Calculated properties

ReO3 [P6322], -3% biaxial strain in the (0001) plane by RPBE -> cell volume per atom 12 Å³ per atom [lab value: unstrained ReO3 (Pm-3m): volume 13.02 Å³/atom (diffraction)]
GeP, nanosheet, strained +1.2% along both in-plane axes by HSE06@PBE -> calculated E_g^dir 2.444 eV
Ca2O6TiZr [P4/mmm, tetragonal] by AM05 -> calculated E_g^dir 1.957 eV
Mo2N3W [C2/m, monoclinic], +1.2% [001] uniaxial strain by PBEsol -> a-axis length 14.66 angstrom, b-axis lattice constant 2.817 angstrom, unit cell dimension c 5.744 angstrom, mass per unit volume 11.70 g/cm3, nearest-neighbor distance averaged over all atoms 2.162 angstrom, minimum distance from W to its nearest neighbors 2.153 angstrom
Fe4Mn [I4/mmm, tetragonal] by MEAM (force field) -> cell volume per atom 12 Å³ per atom
HfTe8W [P422, tetragonal] by LDA -> density of states within about 0.2 eV of the Fermi energy 0.306 states/eV per atom
NiSi2 [Fm-3m, cubic], +1% [111] uniaxial strain by PET-OMAD-S (machine-learned potential) (remark: without LO-TO splitting) -> highest optical phonon frequency at Γ 318 cm-1
MgSi8Ti11 [P4/m, tetragonal], (001) in-plane biaxial strain of -0.8% by r2SCAN -> density of states within about 0.4 eV of the Fermi energy 0.687 states/eV per atom
In5PSb4 [R3m] by PW91 -> enthalpy of formation -0.1 eV/atom
Hf4SSe5Te2 [Pm, monoclinic] by r2SCAN+rVV10 -> density of states within about 0.4 eV of the Fermi energy 0.290 states/eV per atom
cubic double perovskite Ba2NbO6Y, under biaxial strain of +1% in the (111) plane, other dimensions fixed by PBE -> nearest-neighbor distance averaged over all atoms 2.240 angstrom, minimum distance from Nb to its nearest neighbors 2.017 angstrom, longest Nb bond length in the first coordination shell 2.017 angstrom
HfO6SnZn2 [R3, rhombohedral], under +4.5% shear between [0001] and [11-20] by PBE -> nearest-neighbor distance averaged over all atoms 2.003 angstrom, minimum distance from Sn to its nearest neighbors 2.055 angstrom, longest Sn bond length in the first coordination shell 2.148 angstrom
In4Ga3Sb7 [R3m] by PBE+D3 -> calculated E_g 0.0 eV
Sc2AlN3 [P-3m1] by LDA -> elastic stiffness c33 504.8 GPa, elastic stiffness c44 156.7 GPa, polycrystalline Poisson's ratio ν (Hill average) 0.218, polycrystalline longitudinal sound velocity 10.24 km s⁻¹, transverse elastic wave velocity in the polycrystal 6.154 km s⁻¹, Debye temperature from elastic constants 940.6 K
TiCoAl2 [R-3m] by SCAN -> magnetic moment per atom 0.5 μ_B/atom
As3Ga2In4Sb3 [Cm, monoclinic] by PET-OMAD-S (machine-learned potential) -> VRH shear modulus G 23.33 GPa, Hill-averaged Young's modulus 60.38 GPa, polycrystalline Poisson's ratio ν (Hill average) 0.294, Vickers hardness predicted by an empirical model 3.523 GPa, polycrystalline longitudinal sound velocity 3.777 km s⁻¹, transverse elastic wave velocity in the polycrystal 2.039 km s⁻¹
O8Ti2VZr [Cm, monoclinic] by r2SCAN+rVV10 (remark: doubtful: it includes the strain energy of another functional's geometry) -> enthalpy of formation -3.3 eV/atom
BaZnF4 [R-3m] by GLLB-SC -> calculated E_g^dir 8.004 eV
CsCl-type RuSi [Pm-3m, cubic], -3% [110] uniaxial strain by r2SCAN -> density of states within about 0.2 eV of the Fermi energy 0.094 states/eV per atom, strain energy E_s 9.161 meV atom⁻¹, axial stress under uniaxial loading (tensile positive) -8.756 GPa
Mg4Se9Ta2 [P-3c1, trigonal] by MACE-MPA-0 (machine-learned potential) -> lowest optical phonon frequency at Γ (imaginary shown as negative) 27.22 cm-1
BaCaSi4 [C2221, orthorhombic], (010) in-plane biaxial strain of +1.5% by PBEsol -> longest Ba bond length in the first coordination shell 4.035 angstrom, lattice strain perpendicular to the (010) planes -0.770 %
GeHf2O6 [C222] by PBEsol -> enthalpy of formation -2.8 eV/atom
hollandite-type Ir4KO8 [I4/m, tetragonal] by PBE -> cell volume per atom 13 Å³ per atom [lab value: volume 12.23 Å³/atom (110 K, diffraction)]
Ni3PdPt4 [P4mm, tetragonal] by PET-OMat-S (machine-learned potential) -> enthalpy of formation -0.1 eV/atom